{"formula": "chromium thiophosphate", "sg": "C2/m", "case": "biaxially strained by -0.75% in the (001) plane", "xc": "RPBE", "magnetization M [Bohr magnetons per atom]": 0.50}
{"formula": "iron(II,III) sulfide", "sg": "Fd-3m", "observed": "net moment = 0.534 μB/atom (at 5 K, from the saturation magnetisation, on a powder of microcrystals)", "xc": "GGA-PBE", "magnetization M [Bohr magnetons per atom]": 0.28}
{"formula": "CoAgCu2", "sg": "Pmm2", "case": "under uniaxial strain of +1.6% in the [001] direction", "xc": "r2SCAN+rVV10", "magnetization M [Bohr magnetons per atom]": 0.42}
{"formula": "Cr3Mn3O8", "sg": "P-1", "xc": "PBE+U", "magnetization M [Bohr magnetons per atom]": 0.07}
{"formula": "NbV3O8", "sg": "Cmmm", "xc": "GGA-PBEsol", "magnetization M [Bohr magnetons per atom]": 0.33}
{"formula": "FeCoB2", "sg": "Pmn21", "xc": "rSCAN", "magnetization M [Bohr magnetons per atom]": 0.30}
{"formula": "Fe5Co2Ni3", "sg": "P4/mmm", "case": "+2.25% shear, axes [001] and [110]", "xc": "GGA-PBEsol", "magnetization M [Bohr magnetons per atom]": 1.74}
{"formula": "RuPtPdNi", "sg": "Pmmm", "case": "constrained to the FePtPdNi lattice", "xc": "r²SCAN", "magnetization M [Bohr magnetons per atom]": 0.70}
{"formula": "Hf2TiWO8", "sg": "Pmmm", "case": "under uniaxial strain of +2.4% in the [100] direction", "xc": "r2SCAN+rVV10", "magnetization M [Bohr magnetons per atom]": 0.17}
{"formula": "Y2CuMn3Ge4", "sg": "Pmm2", "xc": "GGA-PBE", "magnetization M [Bohr magnetons per atom]": 0.00}
{"formula": "AlVAs2I2", "sg": "Amm2", "case": "under uniaxial strain of -1.5% in the [100] direction", "xc": "LDA", "magnetization M [Bohr magnetons per atom]": 0.00}
{"formula": "HfNbTi2O8", "sg": "Cmm2", "case": "+4.5% shear, axes [100] and [001]", "xc": "HSE", "magnetization M [Bohr magnetons per atom]": 0.08}
{"formula": "TiReS2Se2", "sg": "P3m1", "case": "on the lattice of SnReS2Se2", "xc": "r2SCAN+rVV10", "magnetization M [Bohr magnetons per atom]": 0.09}
{"formula": "MnVAlO4", "sg": "Imma", "xc": "PBE+U", "magnetization M [Bohr magnetons per atom]": 0.00}
{"formula": "PdNi2", "sg": "C2/c", "xc": "PW91", "magnetization M [Bohr magnetons per atom]": 0.55}
{"formula": "Ti3CuAl2", "sg": "P2/m", "xc": "GGA-PBE", "magnetization M [Bohr magnetons per atom]": 0.10}